compound & symmetry & theory & remark & result & experiment \\
\hline
Ra2SrUO6 & P21/c & r²SCAN & - & E_form -3.29 eV/atom & - \\
LiGaS₂ & P2₁2₁2₁, no. 19 & r²SCAN & - & mass per unit volume 2.80 g/cm^3; energy relative to the most stable decomposition products 47 meV atom⁻¹; cohesive energy per atom 3.71 eV/atom & LiGaS2 (Pna21): density = 2.94 g/cm³ (calculated X-ray density) \\
MnCrF₇ & Imma, no. 74 & r2SCAN+U & the magnetic order is undecided & net spin moment 0.33 μB per atom & - \\
PbTiO₃ & P4mm, no. 99 & vdW-DF-cx & - & E_form -2.44 eV/atom & formation enthalpy = -286.5 kcal/mol, or -2.485 eV/atom (distorted CaTiO3 type, 298 K) \\
Gd₄C₂H₂Se & R3̄m, no. 166 & r²SCAN & - & cell volume per atom 17.4 Å³/atom & - \\
CuReO₄ & I4̄, no. 82 & r²SCAN & - & mass per unit volume 3.80 g/cm^3; energy relative to the most stable decomposition products 37 meV atom⁻¹; cohesive energy per atom 5.20 eV/atom & CuReO4 (phase not stated): density = 5.7 g/cm³ \\
Fe₂RuRh & Fm3̄m, no. 225 & r²SCAN & - & E_form -0.09 eV/atom & - \\
Sn₉Si₁₆O₃₀S₂₀ & Cm, no. 8 & r2SCAN+rVV10 & - & net spin moment 0.00 μB per atom & - \\
Rb2CrF6 & Fm-3m & PBE & - & cell volume per atom 18.6 Å³/atom & volume = 17.20 Å³/atom (diffraction) \\
U5C2OS2 & R3m & r²SCAN & - & E_form -1.32 eV/atom & - \\
chalcopyrite CuAlS₂ & - & HSE06 & - & E_form -0.99 eV/atom & - \\
NaSi₂B₁₂O₅ & C2/m, no. 12 & a learned potential, on a structure that the potential relaxed and DFT didn't & - & V_MLIP (MLIP-relaxed geometry, not DFT-relaxed) 8.88 Å³/atom; ΔEf with both energy and relaxation from an ML potential instead of DFT -1.301 eV/atom; MLIP energy above competing phases (MLIP-relaxed structure, no DFT relaxation) 8 meV atom⁻¹ & - \\
Tb₂SnS₅ & Pbam, no. 55 & r²SCAN & the crystal is unstable & energy released on O₂ uptake 5.91 eV per molecule & - \\
Mg₃FeO₄(OH) & P3̄m1, no. 164 & r2SCAN+rVV10 & - & E_form -2.37 eV/atom & - \\
InSnBr₃ & R3c, no. 161 & r2SCAN+rVV10 & - & mass per unit volume 4.65 g/cm^3; energy relative to the most stable decomposition products 48 meV atom⁻¹; cohesive energy per atom 2.87 eV/atom & - \\
CoRhF₆ & P1̄, no. 2 & r2SCAN+U & - & mass per unit volume 4.69 g/cm^3; energy relative to the most stable decomposition products -1 meV atom⁻¹ & - \\
KCrN₂H₂ & R3̄m, no. 166 & r²SCAN & - & highest magnetic moment on any atom 2.58 μ_B; magnetisation μ0M 0.00 T; energy gain of the FM state over the most stable alternative spin configuration -2 meV per magnetic atom & - \\
Cs₂LiNiF₆ & C2/m, no. 12 & r2SCAN+U & - & mass per unit volume 4.45 g/cm^3; energy relative to the most stable decomposition products 12 meV atom⁻¹ & - \\
Fe2CrVO6 & R3 & r²SCAN & - & energy relative to the most stable decomposition products 11 meV atom⁻¹ & - \\
Rb₅Ni₂Pd₃F₁₅ & P4/mmm, no. 123 & r2SCAN+U & - & mass per unit volume 5.10 g/cm^3; energy relative to the most stable decomposition products 9 meV atom⁻¹ & - \\
Lu₂O₃ & R3̄, no. 148 & r²SCAN & - & calculated band gap 4.13 eV & Lu2O3 (cubic, Ia-3): band gap = 5.8 eV \\
Ag₂Pb₃Se₄ & R3̄m, no. 166 & r2SCAN+rVV10 & - & rigidity modulus 22 GPa; Young's modulus (Y) 58 GPa & - \\
EuMoN₃ & Pm3̄m, no. 221 & PBE & - & mass per unit volume 7.63 g/cm^3; energy relative to the most stable decomposition products 115 meV atom⁻¹; cohesive energy per atom 5.36 eV/atom; DOS(EF) 0.63 per eV per atom & - \\
ThP2O7 & R-3 & r2SCAN+rVV10 & - & cell volume per atom 18.8 Å³/atom & - \\